First-principles data

| compound | symmetry | case | functional | remark | result | experiment |
|---|---|---|---|---|---|---|
| InBrI2 | Cm | - | r²SCAN+D3(BJ) | - | calculated direct band gap 2.214 eV | - |
| Sr2Pb4Sb3As | Cm | - | PBEsol | - | incompressibility 34 GPa | - |
| magnesia (MgO) | - | +2% uniaxial strain along [001], other dimensions held | GW (G0W0 from HSE06) | - | calculated electronic band gap 7.9 eV | unstrained MgO (Fm-3m): band gap 7.8 eV (direct) |
| Cd5S4Se | R3m | - | B3LYP | - | calculated direct band gap 1.813 eV | - |
| CsRbAuI | F-43m | - | r²SCAN0 | - | calculated electronic band gap 4.4 eV | - |
| zirconium mononitride (ZrN) | P-62m | -1.2% biaxial strain in the (0001) plane | r²SCAN+rVV10 | - | calculated electronic band gap 0.0 eV | unstrained ZrN (phase not stated): band gap 0 eV (metallic, no gap) |
| copper(II) oxide (CuO) | P4_2/mmc | - | PBEsol | - | mean density of states in a window of roughly ±0.2 eV centred on EF 0.559 states/eV per atom; Fermi velocity averaged over the Fermi surface 2.962 10⁵ m/s; Hill shear modulus 23.10 GPa; isotropic Young's modulus in the Voigt–Reuss–Hill (VRH) scheme 66.25 GPa; elastic stiffness constant C11 222.2 GPa; elastic stiffness constant C12 91.74 GPa | CuO (C2/c): shear modulus 47 GPa (polycrystal, measured elastic data extrapolated to full density), Young's modulus 125 GPa (polycrystal, measured elastic data extrapolated to full density) |
| Ga5N4Sb | R3m | - | HSE06 | doubtful | mean density of states in a window of roughly ±0.2 eV centred on EF 0.088 states/eV per atom | - |
| tetragonal lanthanum vanadate | - | - | r²SCAN | without LO-TO splitting | maximum zone-center phonon frequency (no LO-TO splitting) 884 1/cm | LaVO4 (P21/c): highest zone-centre phonon 882 cm⁻¹ (single crystal, polarized Raman) |
| Rh-Pt-Ga compound Rh3PtGa2 | P-3m1 | - | PBEsol | - | incompressibility 231 GPa | - |
| strontium beryllium phosphide SrBe2P2 | I4/mmm | - | HSE03 | - | calculated electronic band gap 1.2 eV | - |
| RbBrF | I4/mmm | on the lattice of RbIF | HSE06 | - | average nearest-neighbor distance 2.642 Å; mean distance d_avg of the 2 nearest atoms from the Br site 2.517 Å | - |
| lead(IV) oxide (PbO2) | Pnnm | at 1.5 GPa | MACE-MPA-0 (machine-learned potential) | - | volume 15 A^3/atom | PbO2 (P42/mnm) at ambient pressure: volume 13.88 Å³/atom (diffraction) |
| BeCd3Se2Te2 | Pmm2 | - | PBEsol | - | ΔEf -0.4 eV per atom | - |
| 4H(a)-tantalum diselenide | - | -2% biaxial strain in the (0001) plane | LDA | - | mean density of states in a window of roughly ±0.4 eV centred on EF 0.665 states/eV per atom | - |
| tantalum monoxide (TaO) | R-3m | - | HSE06 | - | volume 11 A^3/atom | TaO (Fm-3m): volume 10.50 Å³/atom (diffraction) |